Simulation summary

Within GGA-PBEsol, CuK5P2 (R-3m) is found to have a lowest optical-branch frequency at the BZ center (negative for an imaginary mode) of 55.26 1/cm.

Pb4Sb6S13 (P1) (at 0.5 GPa) was studied in SG4, where its CBM effective mass equals 0.34 m_0.

Within N12, KBiF6 (R-3) is found to have a bulk elastic modulus of 13 GPa.

Within GGA-PBEsol, In2Ca2SrAs4 (P1) (P1 ordered phase) is found to have a density ρ of 4.585 g/cm3, an average distance from each atom to its closest neighbor of 2.726 Å, a lattice parameter along the a axis of 7.399 Å, a cell length b of 8.497 Å and a c-axis length of 8.647 Å.

Nb4P5 (I4/m) (+1% isotropic strain within the (001) plane) was studied in GGA-PBEsol, where its DOS within ~0.2 eV of EF equals 0.529 states/eV per atom, its strain-induced change in total energy equals 3.254 meV/atom and its average of the two in-plane principal stresses (tension taken as positive) equals 3.454 GPa.

SnSiO3 (R3m) was studied in GGA-PBEsol, where its formation energy per atom equals -1.91 eV/atom.

Within evGW@r2SCAN, delta-potassium hexafluoroaluminate (-2% isotropic strain within the (001) plane) is found to have a calculated energy gap of 12.02 eV.

YGdO4 (Cm) was studied in GGA-PBEsol, where its lattice parameter along the a axis equals 6.564 Å, its cell length b equals 3.825 Å, its c-axis length equals 6.208 Å, its density ρ equals 6.664 g/cm3 and its average distance from each atom to its closest neighbor equals 1.993 Å.

Ag2TcF6 (P-3m1) was studied in r²SCAN, where its lattice parameter along the a axis equals 5.617 Å, its c-axis length equals 4.211 Å, its density ρ equals 6.173 g/cm3 and its average distance from each atom to its closest neighbor equals 2.078 Å.

L12 Pd3Ti was studied in rSCAN, where its cell volume per atom equals 14.8 Å³ per atom. Experiment gives it a volume of 13.94 Å³/atom (diffraction).

Within GGA-PBEsol, BeNa2GeP2 (P3m1) is found to have a CBM effective mass of 0.38 m_0.

Sn2NbS2Se4 (P3m1) was studied in r2SCAN+D3(BJ), where its calculated energy gap equals 0.00 eV.